Na2PdCl4 (P4/ncc): theory against experiment

Volume: calculated: r2SCAN meta-GGA 24.47 Å³/atom | lab: 24.56 Å³/atom (diffraction)